First-principles data

SrPd3O4 in Pm-3n, cubic by r²SCAN+rVV10 => volume 12 Å³/atom [measured: volume 12.36 Å³/atom (diffraction)]